Calculated properties

A (0001) slab of hexagonal LaCl3 (6.5 Å slab) was studied in r2SCAN+D4, where its electron affinity equals 2.84 eV.

Within DFT (PBEsol), a (110) slab of stishovite (SiO2) (P42/mnm, No. 136) (8.9 Å slab) is found to have an electron affinity of 4.16 eV. As measured, SiO2 (amorphous) has an electron affinity of 0.9 eV (298 K).

Within rSCAN, a (11-20) slab of Al3BAs4 (R3m, No. 160) (9.6 Å slab) is found to have an electron affinity of 4.53 eV.

A two-dimensional (2D) nanosheet of WSSe (R3m, No. 160) (1L) was studied in PBE+D3(BJ) (remark: doubtful), where its electron affinity equals 3.97 eV.

A (11-20) slab of 2H-SiC (P63mc, No. 186) (H-passivated thin film, t = 9.2 Å) was studied in PBE+D3, where its electron affinity equals 2.26 eV.

A (100) slab of ordered In0.5Ga0.5P (Pmn21, No. 31) (8.1 Å slab) was studied in revTPSS, where its electron affinity equals 3.65 eV.

A sheet of gamma-InSe (R3m) (3 layers) was studied in PBE+D3(BJ), where its electron affinity equals 4.71 eV. In the lab, InSe (layered, R3m) shows an electron affinity of 4.45 eV (few layers).

A (11-20) slab of AgHF2 (R-3m, No. 166) (3.7 Å slab) was studied in DFT (PBEsol), where its electron affinity equals 3.95 eV.